Simulation summary

BaIrSb in P2₁3 was studied in r²SCAN+rVV10, where its lightness (L*) equals 77, its a* (CIELAB colour) equals -6, its CIE b* equals 3 and its CIELAB chroma equals 7.

Within r2SCAN, SrZnAl3 in Cmcm is found to have an interband ε2 averaged over 800–2500 nm of 24.

Within r2SCAN, Rb4CaF6 in R-3c is found to have a mean Rb Bader volume of 26.0 Å3, a mean Ca Bader volume of 11.2 Å3 and a mean F Bader volume of 17.3 Å3.

MnAl2O4 in Imma was studied in r²SCAN+U, where its formation energy equals -2.90 eV per atom. When MnAl2O4 (Fd-3m) is measured, the formation enthalpy is -2100 kJ/mol (298 K, thermochemical tables).

ordered TiTe₁.₅Se₀.₅ in P-3m1 was studied in r²SCAN+rVV10, where its NN Ti–Se separation equals 2.57 Å and its NN Ti–Te separation equals 2.76 Å.

Within r²SCAN+rVV10, RbKHg₂Br₆ in R3 is found to have an E_above_hull of 47 meV per atom, a cohesion energy of 2.31 eV per atom, a volumetric mass density of 5.14 g/cm3 and a formation energy with SOC of -1.094 eV per atom.

Within r2SCAN, Ca₂Fe₆P₅ in I4/mmm is found to have an atomic volume of 15.4 A^3/atom.

V₃O₅F in P-1 was studied in r²SCAN+U, where its effective mass of holes at an angle of 3° to [110] equals 0.92 m_e, its effective mass of holes at an angle of 3° to [1−10] equals 3.9 m_e and its hole effective mass perpendicular to the ab plane equals 13 m_e.

YPt2Zn2 in P21/m was studied in r2SCAN, where its real part of the dielectric function at 633 nm equals -4.1 and its optical dielectric constant (imaginary part, 633 nm) equals 13.

Within r2SCAN, Pt₃Pb₂Se₂ in Cmcm is found to have an atomic volume of 23.1 A^3/atom.

Within r2SCAN, Mg5In2Si2 in Cmce is found to have an imaginary part of the interband dielectric function at 3 eV of 17 and an imaginary part of the interband dielectric function at 5 eV of 3.3.

Within r2SCAN, ZrIrCuIn in F-43m is found to have an atomic volume of 16.9 A^3/atom.